{"compound": "NaSbF6", "space_group": "R-3", "method": "DFT-r2SCAN", "remark": "doubtful", "volume per atom [A^3/atom]": 14.6, "measured": "NaSbF6 (Fm-3m): volume = 17.13 Å³/atom (diffraction)"}
{"compound": "PbCu2BeTe4", "space_group": "I-4", "method": "DFT-r2SCAN", "volume per atom [A^3/atom]": 27.9}